DFT results

Task: estimate the PET-OMat-S (machine-learned potential) result for rhombohedral Cr3Li2SO8 (R-3m).
Answer: elastic stiffness constant C44 72.04 GPa, VRH Poisson's ratio 0.266, longitudinal sound speed in the polycrystalline material 7.450 km s⁻¹, polycrystalline transverse sound velocity 4.204 km s⁻¹ and θ_D from the mean sound velocity 638.2 K

When Au (Fm-3m) is measured, the C44 is 45.4 GPa (single crystal, 0 K).
Task: estimate the DFT-PBE result for cubic Au (Fm-3m).
Answer: elastic stiffness constant C44 28.23 GPa

Q: What does DFT-PBEsol give for rhombohedral GaAgO2 (R-3m) (at the lattice parameters of AgInO2)?
A: The elastic stiffness constant C44 is 27.82 GPa and the VRH Poisson's ratio is 0.341.

Task: estimate the MACE-MPA-0 (machine-learned potential) result for BaMnPBi (I4/mmm) (remark: not the ground state).
Answer: elastic stiffness constant C44 22.78 GPa

Q: What does PET-MAD-S 1.6 (machine-learned potential) give for WC-type HfS (P-6m2)?
A: The elastic stiffness constant C44 is 140.0 GPa, the VRH Poisson's ratio is 0.211, the longitudinal sound speed in the polycrystalline material is 5.304 km s⁻¹, the polycrystalline transverse sound velocity is 3.210 km s⁻¹ and the θ_D from the mean sound velocity is 410.3 K.

Task: estimate the CHGNet 0.3.0 (machine-learned potential) result for Fe3AsO7 (R3m).
Answer: elastic stiffness constant C44 35.31 GPa, VRH Poisson's ratio 0.352, longitudinal sound speed in the polycrystalline material 5.552 km s⁻¹, polycrystalline transverse sound velocity 2.652 km s⁻¹ and θ_D from the mean sound velocity 380.0 K

Task: estimate the SevenNet-0 (machine-learned potential) result for Sn2GeC (P-4m2) (remark: doubtful: it relaxed to a cell whose proportions differ from the given one's by over 8%).
Answer: elastic stiffness constant C44 21.06 GPa, VRH Poisson's ratio 0.364, Vickers hardness H_V from an empirical formula 2.942 GPa, longitudinal sound speed in the polycrystalline material 3.879 km s⁻¹, polycrystalline transverse sound velocity 1.792 km s⁻¹ and θ_D from the mean sound velocity 214.4 K

Task: estimate the DFT-PBEsol result for cubic GaInPt (F-43m).
Answer: elastic stiffness constant C44 24.62 GPa, VRH Poisson's ratio 0.405, longitudinal sound speed in the polycrystalline material 3.692 km s⁻¹, polycrystalline transverse sound velocity 1.476 km s⁻¹ and θ_D from the mean sound velocity 184.7 K

Measurements on HfN (Fm-3m) find a C44 of 150 GPa (rock salt), a Poisson's ratio of 0.25 (cubic) and a Debye temperature of 291 K (NaCl type, 298 K, diffraction, X-ray Debye-Waller factors).
Q: What does DFT-PBEsol give for rock-salt HfN (Fm-3m)?
A: The elastic stiffness constant C44 is 126.6 GPa, the VRH Poisson's ratio is 0.254, the longitudinal sound speed in the polycrystalline material is 6.087 km s⁻¹, the polycrystalline transverse sound velocity is 3.498 km s⁻¹ and the θ_D from the mean sound velocity is 514.3 K.

Task: estimate the SevenNet-0 (machine-learned potential) result for rhombohedral Si3Ge3N8 (R3).
Answer: elastic stiffness constant C44 100.3 GPa, VRH Poisson's ratio 0.279, Vickers hardness H_V from an empirical formula 17.22 GPa, longitudinal sound speed in the polycrystalline material 8.966 km s⁻¹, polycrystalline transverse sound velocity 4.964 km s⁻¹ and θ_D from the mean sound velocity 749.2 K

Q: What does PET-OMAD-S (machine-learned potential) give for Sr2HgH6 (I4/mmm)?
A: The elastic stiffness constant C44 is 22.45 GPa, the VRH Poisson's ratio is 0.282, the longitudinal sound speed in the polycrystalline material is 3.388 km s⁻¹, the polycrystalline transverse sound velocity is 1.868 km s⁻¹ and the θ_D from the mean sound velocity is 268.0 K.

Q: What does SevenNet-0 (machine-learned potential) give for GdPtBi (P42/mmc)?
A: The elastic stiffness constant C44 is 17.04 GPa, the VRH Poisson's ratio is 0.394, the longitudinal sound speed in the polycrystalline material is 3.199 km s⁻¹, the polycrystalline transverse sound velocity is 1.339 km s⁻¹ and the θ_D from the mean sound velocity is 150.8 K.

Q: What does DFT-PBE give for cubic Ru2WLi (Fm-3m)?
A: The elastic stiffness constant C44 is 88.92 GPa, the VRH Poisson's ratio is 0.326, the longitudinal sound speed in the polycrystalline material is 5.381 km s⁻¹, the polycrystalline transverse sound velocity is 2.733 km s⁻¹ and the θ_D from the mean sound velocity is 380.5 K.

As measured, TiB2 (P6/mmm) has a C44 of 262.6 GPa (single crystal, 300 K), a Poisson's ratio of 0.11 (polycrystal), a longitudinal speed of sound of 10.9 km/s (ceramic, density 4.48 g/cm3), a transverse speed of sound of 7450 m/s (ceramic, ultrasonic) and a Debye temperature of 1024 K.
Task: estimate the PET-OMAD-S (machine-learned potential) result for hexagonal TiB2.
Answer: elastic stiffness constant C44 238.8 GPa, VRH Poisson's ratio 0.118, longitudinal sound speed in the polycrystalline material 11.17 km s⁻¹, polycrystalline transverse sound velocity 7.353 km s⁻¹ and θ_D from the mean sound velocity 1180 K

Q: What does EAM (force field) give for trigonal PbAl2 (P-3m1)?
A: The elastic stiffness constant C44 is 13.29 GPa, the VRH Poisson's ratio is 0.413, the longitudinal sound speed in the polycrystalline material is 3.393 km s⁻¹, the polycrystalline transverse sound velocity is 1.305 km s⁻¹ and the θ_D from the mean sound velocity is 155.6 K.

Q: What does PET-MAD-S 1.6 (machine-learned potential) give for Hf2TaC3 (I4/mmm)?
A: The elastic stiffness constant C44 is 129.2 GPa, the VRH Poisson's ratio is 0.214, the longitudinal sound speed in the polycrystalline material is 5.833 km s⁻¹, the polycrystalline transverse sound velocity is 3.518 km s⁻¹ and the θ_D from the mean sound velocity is 506.6 K.